cubic Sr4In6O12Te in #217 by DFT (PBEsol) => volume per atom 23.1 Å3/atom
cubic Ba2InPO6 in #225, biaxial ε_∥ = +1.5%, (001) plane by DFT (PBEsol) => volume per atom 12.4 Å3/atom
ZnMoN2 in P63/mmc by AM05 => volume per atom 9.6 Å3/atom
TiAs in P-6m2 by MACE-MPA-0 (machine-learned potential) => volume per atom 17.3 Å3/atom
TiSnS3Se in Pm by DFT-LDA => volume per atom 20.6 Å3/atom
cubic LiCu3TiS4 (lithium copper titanium sulfide) in #215 by PET-MAD-S 1.6 (machine-learned potential) => volume per atom 18.3 Å3/atom
trigonal Rh-In-Sn compound Rh2In2Sn in #164, biaxial ε_∥ = +3%, (0001) plane by BLYP => volume per atom 22.3 Å3/atom
Rb2K2BeAs2 in R-3m by PET-MAD-S 1.6 (machine-learned potential) => volume per atom 36.3 Å3/atom
cubic Pd-Sn compound PdSn2 in #225 by DFT (PBEsol) => volume per atom 22.3 Å3/atom; vs measured: PdSn2 (I41/acd): volume 21.37 Å³/atom (diffraction)
chalcopyrite-type CuPN2, -2.4% strain applied along the [001] axis by r2SCAN meta-GGA => volume per atom 9.5 Å3/atom
orthorhombic Hf-V-Ga compound HfVGa in #74 by PET-MAD-S 1.6 (machine-learned potential) => volume per atom 16.6 Å3/atom
monoclinic ordered Hg0.2Zn0.8Se0.2Te0.8 in #8, biaxial ε_∥ = -0.75%, (001) plane by Stillinger-Weber (force field) => volume per atom 27.9 Å3/atom
rhombohedral Al2NP in #160, biaxial ε_∥ = -3.6%, (0001) plane by SCAN+rVV10 => volume per atom 14.1 Å3/atom
tetragonal ordered Mg0.5Zn0.5Te in #122 by PET-OMAD-S (machine-learned potential) => volume per atom 30.6 Å3/atom
tetragonal Nb-Pt compound NbPt4 in #87 by DFT (PBEsol) => volume per atom 15.3 Å3/atom
defect chalcopyrite CdIn2Te4, at 2 GPa by DFT (PBEsol) => volume per atom 32.4 Å3/atom; vs measured: CdIn2Te4 (I-4) at ambient pressure: volume 34.10 Å³/atom (diffraction)
BaMg2Ag4 in I4/mmm by HSE06 hybrid DFT => volume per atom 23.0 Å3/atom
tetragonal ordered K0.5Na0.5CdBi in #99 by PET-OMat-S (machine-learned potential) => volume per atom 33.8 Å3/atom
orthorhombic Nb-Mo-In compound NbMo2In9 in #69 by HSE12s => volume per atom 20.3 Å3/atom
trigonal ordered Cd0.75Zn0.25Se0.5Te0.5 in #156 by Stillinger-Weber (force field) => volume per atom 29.4 Å3/atom
tetragonal La-Au-Ga compound LaAu2Ga2 in #139 by r2SCAN meta-GGA => volume per atom 20.9 Å3/atom
A15 V3Sn by DFT (PBEsol) => volume per atom 14.7 Å3/atom; vs measured: volume 15.35 Å³/atom (diffraction)
orthorhombic CaO2 (calcium oxide) in #63, biaxial ε_∥ = -3%, (001) plane by PET-OMat-S (machine-learned potential) => volume per atom 13.9 Å3/atom
zinc-blende MgS by PET-MAD-S 1.6+D3(BJ) (machine-learned potential) => volume per atom 22.3 Å3/atom; vs measured: MgS (Fm-3m): volume 17.61 Å³/atom (diffraction)